Simulation summary

Task: estimate the HSE06 result for AgMnZnAsTe₄ (I4̄) (with the lattice vectors of AgLiMnAsTe₄).
Answer: net magnetic moment 0.6 μB/atom

Q: What does HISS give for Co3Zn2B2 (Cmmm) (on the lattice of Co3Al2B2)?
A: The net magnetic moment is 0.6 μB/atom.

In the lab, unstrained MnFe2Si (Fm-3m) shows a saturation moment per atom of 0.575 μB (saturation magnetization).
Q: What does MS-B86bl give for MnFe2Si (Fm-3m) (+1.5% biaxial strain in the (001) plane)?
A: The net magnetic moment is 0.8 μB/atom.

Q: What does r2SCAN give for Sr₂CaRuO₆ (I4/m) (ε_biax = -0.8% in the (001) plane)?
A: The net magnetic moment is 0.2 μB/atom.

Q: What does PBEsol give for FeCo₉Pt₂ (P3m1)?
A: The net magnetic moment is 1.5 μB/atom.

Task: estimate the PBEsol result for Mn3Fe3Pt2Ni2 (P4mm).
Answer: net magnetic moment 1.8 μB/atom

Q: What does WC give for CuMn₂O₄ (copper manganite) (Fd3̄m) (two-up, two-down spin sequence)?
A: The net magnetic moment is 0.0 μB/atom.

Q: What does BEEF-vdW give for Co₅PtCu (I4mm) (shear strain of +2.25% between the [110] and [001] directions)?
A: The net magnetic moment is 1.2 μB/atom.

Task: estimate the PBEsol result for Fe₅PdNi₆ (Cmmm) ([100] axis strained uniaxially by -4.5%).
Answer: net magnetic moment 1.4 μB/atom

Task: estimate the BEEF-vdW result for FeRu₃ (I4/mmm).
Answer: net magnetic moment 0.0 μB/atom

Task: estimate the PBEsol result for Co₃Cu₃Sn₂ (Pmmm) ([010] axis strained uniaxially by -2%).
Answer: net magnetic moment 0.1 μB/atom

Q: What does r2SCAN give for ZrScFe7 (Cm)?
A: The net magnetic moment is 1.7 μB/atom.

Q: What does PBEsol give for alpha-Sr₂VO₄?
A: The net magnetic moment is 0.1 μB/atom.

Q: What does HSE06 give for Eu4Sb2O (I4/mmm) (+1.6% biaxial strain in the (001) plane)?
A: The net magnetic moment is 4.0 μB/atom.

Task: estimate the PBEsol result for Mo₃VS₈ (P6̄m2) (ε_biax = +1.5% in the (0001) plane).
Answer: net magnetic moment 0.1 μB/atom

Task: estimate the r2SCAN+rVV10 result for Y3CoZn2 (P4/mmm).
Answer: net magnetic moment 0.1 μB/atom

Task: estimate the r2SCAN result for MoBO₄ (I4̄).
Answer: net magnetic moment 0.2 μB/atom

Q: What does r2SCAN give for Pd2Co13 (P-1)?
A: The net magnetic moment is 1.7 μB/atom.

Task: estimate the EV93 result for MnFeCoNi₅ (P4/mmm).
Answer: net magnetic moment 1.3 μB/atom

Q: What does r2SCAN give for Re₄Fe₂PtPd₃ (P4mm) (with the lattice vectors of Re₄Fe₂PtNi₃)?
A: The net magnetic moment is 0.4 μB/atom.

Task: estimate the HSE12 result for MnNb₂O₆ (manganese niobate) (P4₂/mnm).
Answer: net magnetic moment 0.6 μB/atom

Q: What does LDA give for Cr2AgS4 (Fd-3m) (spins parallel)?
A: The net magnetic moment is 0.7 μB/atom.

Task: estimate the r2SCAN result for NbCo₃NiAg (Cm) (Cm site ordering, fraction of unlike pairs = 33%).
Answer: net magnetic moment 0.7 μB/atom

Task: estimate the PBEsol result for Ru₂Ni₄CoCu (C222) (with the lattice vectors of Ru₂Ir₄CoCu) (remark: doubtful).
Answer: net magnetic moment 0.8 μB/atom

Q: What does HSE06 give for Ir₃Co₄ (R3m) ([11̄00] axis strained uniaxially by -2%)?
A: The net magnetic moment is 1.2 μB/atom.

Q: What does r2SCAN give for CoTi2O4 (Fd-3m) (remark: doubtful)?
A: The net magnetic moment is 0.1 μB/atom.

Q: What does r2SCAN give for Co₄PtNi₄ (I4/mmm) ([100] axis strained uniaxially by +2.4%)?
A: The net magnetic moment is 1.2 μB/atom.

Task: estimate the AM05 result for FeMnO₃ (P2₁/m).
Answer: net magnetic moment 1.4 μB/atom

Task: estimate the r2SCAN result for Zr₂IrCo (R3̄m).
Answer: net magnetic moment 0.0 μB/atom

Task: estimate the PBE+U result for Tl₂MnAlF₇ (Imma).
Answer: net magnetic moment 0.0 μB/atom

Q: What does PBEsol give for Fe5Co2Pt2Ni (P4mm) (-2.4% biaxial strain in the (100) plane)?
A: The net magnetic moment is 1.8 μB/atom.

In experiments on unstrained FeBr2 (P-3m1), the saturation moment per atom is 1.416 μB (in a saturating field, 4.2 K, magnetization above the metamagnetic transition at 3.15 T).
Task: estimate the PBEsol+SOC result for FeBr₂ (iron(II) bromide) (C2/m) (with the lattice vectors of MnBr₂).
Answer: net magnetic moment 0.0 μB/atom